Computed values

rVV10 predicts that ZrTi2Se6 (zirconium titanium selenide) (P-3m1) has a formation energy from the elements of -1.14 eV atom⁻¹.

DFT-LDA gives Rb3MoO3F3 (R3) a V/N of 17.3 Å^3/atom.

HISS gives Hg3Zn3S2Te4 (P3m1) a theoretical electronic band gap of 0.35 eV.

In experiments on AgF (Fm-3m), the smallest direct gap is 4.63 eV (single crystal, direct transition at zone centre). HSE06 hybrid DFT predicts that AgF (silver fluoride) (P6_3/mmc) (remark: doubtful: it relaxed to a cell whose proportions differ from the given one's by over 8%) has a theoretical smallest direct gap of 1.999 eV.

PET-OMat-S (machine-learned potential) predicts that intermetallic AgIr2CuAl4 (P4mm) has a lowest optical phonon frequency at Γ (imaginary shown as negative) of 44.46 1/cm.

HSE03 predicts that Pb2SiGe3 (P3m1) has a density of states N(E) averaged over approximately E_F ± 0.4 eV of 0.108 states/eV per atom.

PET-OMat-S+D3(BJ) (machine-learned potential) predicts that ScSbO4 (Cmmm) (-0.8% uniaxial strain along [010]) has a lattice thermal conductivity (κ_xx + κ_yy + κ_zz)/3 at 300 K of 30.07 W m⁻¹ K⁻¹ and a directionally averaged lattice thermal conductivity at 300 K without isotope scattering of 30.24 W m⁻¹ K⁻¹.

r2SCAN meta-GGA predicts that Cd2Hg3S3Se2 (Imm2) (+2.4% biaxial strain in the (001) plane) has a lowest optical phonon frequency at Γ (imaginary shown as negative) of 21.45 1/cm.

As measured, Mo0.25W0.75S2 (alloy, P63/mmc) has an optical gap of 1.9 eV (1 layer, reflectance contrast at room temperature). HSE06 hybrid DFT gives MoW3S8 (molybdenum tungsten sulfide) (P-6m2) a theoretical electronic band gap of 1.84 eV.

DFT (PBEsol) predicts that MgPb2S2Se (I4/mmm) has a lowest optical phonon frequency at Γ (imaginary shown as negative) of 36.50 1/cm, a strong-absorption onset (α = 10 μm⁻¹) of 1.952 eV, an optical reflectivity at a wavelength of 589 nm of 43.95 %, a 589 nm refractive index of 4.783, a 193 nm refractive index of 1.462 and an extinction coefficient κ (λ = 193 nm) of 1.801.

rMGGAC gives intermetallic RhPt5 (Cmmm) (+3% biaxial strain in the (010) plane, other dimensions held) a theoretical electronic band gap of 0.00 eV.

DFT-LDA gives intermetallic InSn2 (C2/m) a V/N of 25.7 Å^3/atom.

SOGGA gives Ca6Mg2N (Fm-3m) (remark: without LO-TO splitting) a highest-frequency Γ mode without LO–TO splitting of 322 1/cm.

rVV10 predicts that InGaSe2I2 (P1) has a V/N of 33.5 Å^3/atom.

r²SCAN+rVV10 gives BaPbCdO2Br2 (Cm) a V/N of 24.1 Å^3/atom.

DFT (PBEsol) gives Ba3SrNb2O9 (barium strontium niobium oxide) (P-3m1) (+1% uniaxial strain along [11-20]) (remark: without LO-TO splitting) a highest-frequency Γ mode without LO–TO splitting of 818 1/cm.